Calculated properties

ZrO2 (P42/nmc) by PBE => mean atomic volume 12 Å3/atom [lab value: volume 11.16 Å³/atom (diffraction)]
zirconium titanate (I$\bar{4}$m2), neutral O vacancy (next to 2 Ti and 1 Zr), biaxially strained by +1.6% in the (001) plane, supercell of 30 atoms, pure-element chemical potentials by RPBE (remark: doubtful: it includes the strain energy of another functional's geometry) => ΔE$_{f}$ 4.7 eV
Al$_{2}$B$_{3}$N$_{5}$ (C2), (100) facet, 12.5 Å thick by PBEsol => EA 2.2 eV
HgPSe3 (C2/c), sheet, 2 layers by HSE06@PBE => ionization energy 6.3 eV
TaC, (110) film, about 8 Å thick, with Nb for the outermost Ta by PBEsol => nearest-neighbor distance averaged over all atoms 2.140 angstrom, thickness excluding van der Waals radii 6.295 angstrom, first-neighbor distance from a substitutional site to the film's host atoms 2.085 angstrom
2H-germanium, (0001) facet, film thickness: 13.2 Å, termination: H by HSE03 => EA 3.8 eV
Hg$_{2}$Cd$_{4}$S$_{5}$Te (P1), neutral S vacancy (site 3 of 5), 24-atom supercell, referenced to the pure elements by PBE => ΔE$_{f}$ 1.3 eV
cristobalite-type BPO4 (I-4), Sn substituting for P, 1 in 5 by r2SCAN (remark: doubtful) => ΔE$_{sub}$ 6.6 eV
Al$_{7}$Cu (C2/m), neutral Al vacancy (site 4 of 4), aluminum-rich, 32 atoms/cell by SevenNet-l3i5 (machine-learned potential) => ΔE$_{f}$ 0.3 eV
NiTiSi (P4/nmm), (001) facet, 6.2 Å thick by PBE => nearest-neighbor distance averaged over all atoms 2.493 angstrom, film thickness measured between the outermost atomic centers 3.761 angstrom, minimum nearest-neighbour distance 2.459 angstrom
AlInSb$_{2}$ (P3m1), (11$\bar{2}$0) facet, 4.5 Å thick by PBEsol => surface energy 0.4 J m-2
yttrium nickel borocarbide (I4/mmm), (100) facet, 3.5 Å thick by PBEsol => nearest-neighbor distance averaged over all atoms 1.799 angstrom, film thickness measured between the outermost atomic centers 1.946 angstrom, minimum nearest-neighbour distance 1.472 angstrom
In2NP (P3m1), (11-20) surface, 3.9 Å film by PBE => nearest-neighbor distance averaged over all atoms 2.178 angstrom, film thickness measured between the outermost atomic centers 3.024 angstrom, minimum nearest-neighbour distance 2.068 angstrom
VTiO$_{4}$ (Cmmm), (010) facet, 9.8 Å thick by LDA => N(E) within ~0.2 eV of E$_{F}$ 0.373 states/eV per atom, spin polarisation near the Fermi level 95.73 %, highest spin magnetic moment among all atomic sites 1.275 Bohr magnetons
ZrHf$_{3}$O$_{8}$ (P1), neutral O vacancy (site 2 of 8), 24-atom host supercell by PBE => average outward displacement of the defect's nearest neighbors 0.007 angstrom, largest atomic shift in the host crystal 0.076 angstrom
lanthanum copper oxyselenide (P4/nmm), (100) facet, 4.0 Å thick by LAK => ionization energy 4.0 eV
PbGe$_{11}$ (P3m1), substitutional Sb impurity at the Pb site, sublattice concentration 1/4 by PBEsol => lattice parameter a 4.064 angstrom, length of lattice vector c 20.23 angstrom, ⟨d$_{NN}$⟩ (dopant site, 4-fold coordination) 2.644 angstrom, atomic volume change ΔΩ/Ω$_{0}$ -0.081 %
Al$_{2}$TeSe (R3m), 2D sheet, 1 monolayer by PBE+D3(BJ) (remark: doubtful) => ionization energy 5.2 eV
ZnHgTe$_{2}$ (P6$_{3}$mc), neutral Zn vacancy, 32-atom host supercell by r2SCAN => average outward displacement of the defect's nearest neighbors -0.133 angstrom, largest atomic shift in the host crystal 0.337 angstrom
bronze-phase titanium(IV) oxide, (100) facet, 17.3 Å thick by LDA => nearest-neighbor distance averaged over all atoms 1.833 angstrom, film thickness measured between the outermost atomic centers 15.81 angstrom, minimum nearest-neighbour distance 1.729 angstrom
PdF4 (I41md) by HSE06@PBE => calculated direct band gap 2.844 eV
In$_{6}$PAs$_{5}$ (P3m1) by PBE0 => calculated widest band gap in the vicinity of the Fermi level 1.214 eV, calculated HOMO-LUMO gap 1.214 eV
beta-YPS, neutral Y vacancy, 33-atom supercell, referenced to the pure elements by PBE => ΔE$_{f}$ 14.4 eV
aluminium antimonide, neutral Al vacancy, 32-atom host supercell by HSE06 (remark: doubtful) => total spin magnetic moment of the cell 3 Bohr magnetons
AlBa$_{2}$Sb (Amm2) by PBE+D3 => N(E) within ~0.2 eV of E$_{F}$ 0.591 states/eV per atom, avg. Fermi velocity v$_{F}$ 2.666 10⁵ m/s
ZnCdSSe (P3m1), (11$\bar{2}$0) facet, 4.0 Å thick by PBEsol => ionization energy 6.1 eV
rutile GeO2 (P42/mnm), (100) surface, 8.9 Å film by PBE+D3(BJ) (remark: doubtful: it includes the strain energy of another functional's geometry) => surface energy 1.1 J m-2
IrCo$_{3}$ (Pm$\bar{3}$m) by r2SCAN (remark: doubtful) => mean atomic volume 12 Å3/atom
SnCuAg$_{2}$ (Pmn2$_{1}$), (100) facet, 9.2 Å thick by LDA => surface energy 0.9 J m-2
Cu$_{6}$Pt (C2/m), (100) facet, 4.3 Å thick by r2SCAN => E$_{vac}$ − E$_{F}$ 4.7 eV
ZnCdTe$_{2}$ (P3m1), (11$\bar{2}$0) facet, 6.6 Å thick by LDA => EA 3.7 eV
Mo$_{2}$WS$_{3}$Se$_{3}$ (Cm) by PBE+D3(BJ) => calculated direct band gap 1.345 eV